1. SrGaTaO5 (C2/c): DFT-HSE06 computed smallest valence-to-conduction band gap at the same k-point 5.226 eV
2. ScPb2NbO6 (Amm2, No. 38): DFT-HSE06 computed smallest valence-to-conduction band gap at the same k-point 3.854 eV [experimental value: ScPb2NbO6 (alloy, Pm-3m): band gap = 3.2 eV (optical absorption edge)]
3. In2Ge2S7 (Fd-3m), at 8 GPa: r²SCANh (remark: doubtful: the run may have ended in a false, metastable or unconverged electronic or spin state) computed smallest valence-to-conduction band gap at the same k-point 0.220 eV
4. HI3 (P2_1/m, No. 11), under 6 GPa: HSE06+D3 computed smallest valence-to-conduction band gap at the same k-point 0.850 eV
5. 84R-SiC (R3m): r²SCAN50 computed smallest valence-to-conduction band gap at the same k-point 6.777 eV [experimental value: SiC (3C, F-43m): smallest direct gap = 6.0 eV (298 K)]
6. stannite-type Cu2CdSiTe4, ε_biax = -4.5% in the (100) plane, all other strains zero: HLE16 computed smallest valence-to-conduction band gap at the same k-point 1.231 eV
7. high quartz (SiO2): HSE12s computed smallest valence-to-conduction band gap at the same k-point 8.067 eV [experimental value: SiO2 (P42/mnm): optical gap = 8.75 eV (single crystal, 290 K, optical absorption threshold)]
8. ScB4N5 (I-4, No. 82): MVS computed smallest valence-to-conduction band gap at the same k-point 4.539 eV